First-principles data

r2SCAN gives SnRu2Ba [R-3m, no. 166] a volume per atom of 26.8 Å³/atom. r²SCAN+SOC gives Bi2Zn2RbCs [P4mm, no. 99] a volume per atom of 35.2 Å³/atom. HSE06 gives HfLa2N [Immm, no. 71] a volume per atom of 26.2 Å³/atom. N12 predicts that InGa2As3 [P63mc] has a volume per atom of 24.4 Å³/atom. r²SCAN+D3(BJ) gives Al2Si2AsP [Cm] a volume per atom of 21.0 Å³/atom. r2SCAN predicts that CdCu2GeTe2Se2 [C2, no. 5] has a volume per atom of 25.8 Å³/atom. HSE12s gives ZrMoNbN3 [P3m1] a volume per atom of 10.6 Å³/atom. r2SCAN predicts that Ag5Zr [P4/mmm, no. 123] has a volume per atom of 18.1 Å³/atom. AM05 gives TaWMoRu [F-43m] a volume per atom of 15.4 Å³/atom. PBEsol predicts that LuAgCuZn3 [Amm2] has a volume per atom of 16.1 Å³/atom. PBEsol gives Mn2YSi2 [I4/mmm, no. 139] a volume per atom of 15.1 Å³/atom. r²SCANh gives gadolinium niobate (GdNbO4) [P2/c, no. 13] a volume per atom of 12.5 Å³/atom. PBEsol gives AlScY2N4 [Pmmm, no. 47] a volume per atom of 12.4 Å³/atom. PBEsol gives defect zinc-blende Si3P4 (+0.75% (110) biaxial strain) a volume per atom of 18.4 Å³/atom. LDA predicts that half-Heusler BiIrHf has a volume per atom of 21.1 Å³/atom. rigid-ion Morse (force field) gives Ti2ZrO6 [Cm, no. 8] (at a pressure of 7.5 GPa) (remark: doubtful) a volume per atom of 11.3 Å³/atom. TM gives MgB2GeN4 [I-42m, no. 121] (at a pressure of 16 GPa) a volume per atom of 8.0 Å³/atom. As measured, unstrained Li2O (Fm-3m) has a volume of 8.26 Å³/atom (diffraction). r²SCAN+D3(BJ)-ATM gives alpha-lithia (+1.6% (110) biaxial strain) a volume per atom of 8.0 Å³/atom. Experiment gives Sr2MgMoO6 (P-1) a volume of 12.29 Å³/atom (diffraction). r2SCAN predicts that Sr2MgMoO6 [I4/m] has a volume per atom of 12.3 Å³/atom. MACE-MPA-0 (machine-learned potential) predicts that Cd3CaO4 [Cmmm, no. 65] has a volume per atom of 13.7 Å³/atom. vdW-DF3-opt1 gives Al2GaPAs2 [I-4m2, no. 119] (+2% uniaxial deformation along [001]) a volume per atom of 22.2 Å³/atom. HSE06 gives Al2PSb [I-42d, no. 122] a volume per atom of 24.5 Å³/atom. PET-MAD-S 1.6 (machine-learned potential) predicts that CSi7 [R3m, no. 160] has a volume per atom of 17.6 Å³/atom. Measurements on RhNaRb2F6 (Fm-3m) find a volume of 15.31 Å³/atom (diffraction). PBEsol predicts that RhNaRb2F6 [Fm-3m, no. 225] has a volume per atom of 15.2 Å³/atom. PET-OMat-S (machine-learned potential) gives IrRuMgGe [F-43m, no. 216] a volume per atom of 14.3 Å³/atom. optB88-vdW predicts that LaZnGe [P4/nmm] has a volume per atom of 24.4 Å³/atom. PBEsol predicts that InZn2PN4 [I-4, no. 82] has a volume per atom of 11.4 Å³/atom. When Mg2V2O7 (P-1) is measured, the volume is 12.13 Å³/atom (diffraction). optB86b-vdW+U predicts that magnesium pyrovanadate (Mg2V2O7) [C2/m, no. 12] has a volume per atom of 12.3 Å³/atom. HSE06 gives TaSnGe2 [P3m1, no. 156] a volume per atom of 23.5 Å³/atom. When unstrained AlN (P63mc) is measured, the volume is 10.43 Å³/atom (diffraction). LDA gives rock-salt aluminum nitride (+0.8% uniaxial deformation along [111]) a volume per atom of 8.2 Å³/atom. CHGNet 0.3.0 (machine-learned potential) gives Cu3Ir4 [R3, no. 146] (at a pressure of 10 GPa) a volume per atom of 13.2 Å³/atom. PET-OMAD-S (machine-learned potential) predicts that Ru2W2CN [Imm2, no. 44] has a volume per atom of 11.8 Å³/atom.